First-principles data

formula; symmetry; method; result; lab value
RbAg2AsO4; I-42m; r2SCAN; "electron mass (in the ab plane) 0.32 m_e; electron mass (along c) 0.36 m_e"; -
Zr6SnO2F22; P63mc; r2SCAN; "electron mass (in the ab plane) 45 m_e; electron mass (along c) 17 m_e"; -
Na6AuBr8; I4/mmm; r2SCAN+rVV10; electron mass (in the ab plane) 42 m_e; -
ZnInGaO4; R3m; r2SCAN; "electron mass (in the ab plane) 0.24 m_e; electron mass (along c) 0.23 m_e"; "ZnInGaO4 (amorphous): electron mass = 0.34 m_e; ZnInGaO4 (R-3m): electron mass = 0.2 m_e (Seebeck coefficient against carrier density)"
MnPt2Se6; C2/m; r2SCAN+rVV10; "electron mass (at 9° from the normal to the bc plane) 0.57 m_e; electron mass (along b) 0.83 m_e; electron mass (at 9° from c) 1.2 m_e"; -
Li2PbUSe4; P2/m; r2SCAN; "electron mass (along b) 2.7 m_e; electron mass (along a) 3.6 m_e"; -
K3TlFe2Cl9; Cm; r2SCAN+U+rVV10; "electron mass (along b) 2.7 m_e; electron mass (at 15° from the normal to the bc plane) 3.1 m_e; electron mass (at 15° from c) 5.3 m_e"; -
Cs2Na3InO4; P21/c; r2SCAN; "electron mass (at 29° from [101]) 0.35 m_e; electron mass (along b) 0.38 m_e; electron mass (at 9° from [10−1]) 0.40 m_e"; -
AuSbS3; P21/c; r2SCAN+rVV10; "electron mass (at 11° from the normal to the bc plane) 0.19 m_e; electron mass (at 11° from c) 0.89 m_e; electron mass (along b) 1.0 m_e"; -
CaBi2O5; C2/c; r2SCAN; "electron mass (at 7° from the normal to the bc plane) 1.8 m_e; electron mass (along b) 2.3 m_e; electron mass (at 7° from c) 4.5 m_e"; -
Li2AgGeF8; Cmmm; r2SCAN; "electron mass (along a) 12 m_e; electron mass (along c) 34 m_e"; -
WMoS4; Cmm2; r2SCAN+rVV10; "electron mass (along a) 0.67 m_e; electron mass (along c) 0.73 m_e; electron mass (along b) 0.78 m_e"; -
Rb2Cd(SeO3)2; R-3m; r2SCAN; "electron mass (in the ab plane) 0.56 m_e; electron mass (along c) 1.7 m_e"; -
C5H11IN2OS; P-1; r2SCAN+rVV10; "electron mass (at 6° from b) 2.4 m_e; electron mass (at 21° from the normal to the ab plane) 11 m_e; electron mass (at 15° from the normal to the bc plane) 31 m_e"; -
Ba2Cu3MgF14; P-1; r2SCAN; electron mass (along a) 8.0 m_e; -
Na2MgSiO4; Pna21; r2SCAN; "electron mass (along a) 0.46 m_e; electron mass (along c) 0.47 m_e; electron mass (along b) 0.47 m_e"; -
Cs3Ca2F7; I4/mmm; r2SCAN; "electron mass (in the ab plane) 0.48 m_e; electron mass (along c) 0.71 m_e"; -
AgCuIn2Te4; I-4; r2SCAN+rVV10; "electron mass (in the ab plane) 0.064 m_e; electron mass (along c) 0.070 m_e"; -
Bi2IrS4Br; C2/m; r2SCAN+rVV10; "electron mass (along b) 0.43 m_e; electron mass (at 2° from [101]) 0.46 m_e; electron mass (at 5° from [10−1]) 0.59 m_e"; -
AgV2O6; C2/c; r2SCAN; "electron mass (at 5° from [10−1]) 4.6 m_e; electron mass (along b) 10 m_e; electron mass (at 27° from the normal to the ab plane) 13 m_e"; -
Ac2FeInO6; C2/m; r2SCAN+U; "electron mass (at 18° from the normal to the ab plane) 12 m_e; electron mass (along b) 24 m_e; electron mass (at 18° from a) 47 m_e"; -
Cu2MnSiSe4; I-42m; r2SCAN; "electron mass (in the ab plane) 0.37 m_e; electron mass (along c) 0.48 m_e"; -
PtVS4; P1; r2SCAN+rVV10; "electron mass (at 6° from a) 0.47 m_e; electron mass (at 8° from b) 6.5 m_e; electron mass (at 8° from the normal to the ab plane) 13 m_e"; -
Sr2UNpS6; P21/c; r2SCAN+rVV10; "electron mass (at 12° from the normal to the ab plane) 2.3 m_e; electron mass (at 12° from a) 2.7 m_e; electron mass (along b) 2.8 m_e"; -
C6H15ClN2O; P21; r2SCAN+rVV10; "electron mass (along a) 5.8 m_e; electron mass (along b) 10 m_e"; -
1T-PtS2; P-3m1; r2SCAN+rVV10; "electron mass (in the ab plane) 0.34 m_e; electron mass (along c) 0.36 m_e"; -
C7H10I2N2OSe; P-1; r2SCAN+rVV10; "electron mass (at 24° from a) 2.2 m_e; electron mass (at 4° from [101]) 11 m_e"; -
KCaPO4; Pnma; r2SCAN; "electron mass (along b) 0.53 m_e; electron mass (along a) 0.64 m_e; electron mass (along c) 0.66 m_e"; -
ZnAl2GeN4; I-42m; r2SCAN; "electron mass (in the ab plane) 0.26 m_e; electron mass (along c) 0.33 m_e"; -
C7H4Ag2O6S; P-1; r2SCAN+rVV10; "electron mass (at 23° from [11−1]) 1.5 m_e; electron mass (at 20° from [1−11]) 2.8 m_e; electron mass (at 5° from [011]) 3.6 m_e"; -
Mg3V2Si4O14; C2/c; r2SCAN+U; electron mass (along c) 14 m_e; -
alpha-BiI; -; r2SCAN+rVV10; "electron mass (along b) 0.11 m_e; electron mass (along a) 0.24 m_e; electron mass (normal to the ab plane) 6.4 m_e"; -